When hcp Cd (P63/mmc) is calculated with PBE+D4, the calculated band gap is 0.00 eV. Experimentally, Cd (P63/mmc) has a band gap of 0 eV (a metal, no gap).
When cubic Rb₂NaInF₆ (No. 225) is calculated with PET-OMAD-S (machine-learned potential), the polycrystalline longitudinal sound velocity is 4.011 km s⁻¹, the transverse wave speed cT in a polycrystalline solid is 2.274 km s⁻¹ and the θD from elastic constants is 295.9 K.
When trigonal Al₃AsSb₂ (No. 156) (uniaxial strain ∥ [0001]: +1.5%) is calculated with GW (G0W0@LDA), the calculated minimum vertical band gap is 0.744 eV.
When rhombohedral SnP₃ (No. 166) is calculated with GGA-PBEsol, the volume is 20.2 Å3/atom. Experiment gives it a volume of 20.65 Å³/atom (diffraction).
When ScCu (Pm-3m) (on the lattice of ScAu) is calculated with LDA, the mean density of states in a window of roughly ±0.2 eV centred on EF is 0.748 states/eV per atom, the ⟨vF⟩ is 4.474 10⁵ m/s, the isotropic Young's modulus in the Voigt–Reuss–Hill (VRH) scheme is 83.50 GPa, the single-crystal elastic constant C11 is 96.78 GPa, the single-crystal elastic constant C12 is 35.78 GPa and the single-crystal elastic constant C44 is 35.39 GPa.
When rhombohedral HfNbC₂ (No. 166) is calculated with r²SCAN, the volume is 11.8 Å3/atom.
We ran LDA on tetragonal Zr₂NbCN₂ (No. 107) (remark: doubtful: it includes the strain energy of another functional's geometry) and found that its formation energy from the elements is -1.56 eV per atom.
We ran r2SCAN+D3(BJ) on rhombohedral ordered Mg₀.₅Zn₀.₅O (No. 166) (+3% biaxial strain parallel to (0001)) and found that its total energy per atom referenced to zero strain is 19.00 meV atom⁻¹ and its average in-plane stress (tensile positive) is 10.56 GPa.
We ran SevenNet-l3i5 (machine-learned potential) on tetragonal ordered Hf₀.₂₅Zr₀.₅Ti₀.₂₅N (No. 119) and found that its Voigt–Reuss–Hill shear modulus is 128.3 GPa, its isotropic Young's modulus in the Voigt–Reuss–Hill (VRH) scheme is 330.3 GPa, its single-crystal elastic constant C11 is 495.8 GPa, its single-crystal elastic constant C12 is 140.4 GPa, its single-crystal elastic constant C13 is 135.3 GPa and its single-crystal elastic constant C33 is 517.1 GPa.
We ran GGA-PBEsol on sphalerite (ZnS) (under 9 GPa) and found that its B0 is 118 GPa. As measured, ZnS (zincblende, F-43m) at ambient pressure has a bulk modulus of 75 GPa.
We ran GGA-PBEsol on rhombohedral ordered Sc₀.₂₅Al₀.₅Ga₀.₂₅N (No. 166) and found that its average electron effective mass is 0.46 m₀.
When cubic Li₂O (No. 225) (-1.2% biaxial strain parallel to (111)) is calculated with PET-OMat-S (machine-learned potential), the total energy per atom referenced to zero strain is 1.380 meV atom⁻¹ and the average in-plane stress (tensile positive) is -2.277 GPa.
When OsAl (Pm-3m) is calculated with GGA-PBEsol, the isotropic Poisson ratio (VRH) is 0.285, the polycrystalline longitudinal sound velocity is 5.640 km s⁻¹, the transverse wave speed cT in a polycrystalline solid is 3.094 km s⁻¹ and the θD from elastic constants is 432.0 K.
We ran r²SCAN on Li (Im-3m) (-1.6% biaxial strain in the (001) plane) and found that its basal-plane ρλ is 9.671 10⁻¹⁶ Ω m², its (ρλ)_c is 9.701 10⁻¹⁶ Ω m², its total energy per atom referenced to zero strain is -0.284 meV atom⁻¹ and its average in-plane stress (tensile positive) is 0.032 GPa.
When AgCuSn2 (P-3m1) is calculated with GGA-PBEsol, the lattice parameter along the a axis is 4.210 Å, the unit-cell parameter c is 5.305 Å, the density ρ is 8.339 g/cm3 and the average distance from each atom to its closest neighbor is 2.669 Å.
When cubic LuRu (No. 221) is calculated with GGA-PBEsol, the single-crystal elastic constant C44 is 51.93 GPa, the isotropic Poisson ratio (VRH) is 0.315, the polycrystalline longitudinal sound velocity is 4.130 km s⁻¹, the transverse wave speed cT in a polycrystalline solid is 2.146 km s⁻¹ and the θD from elastic constants is 273.9 K.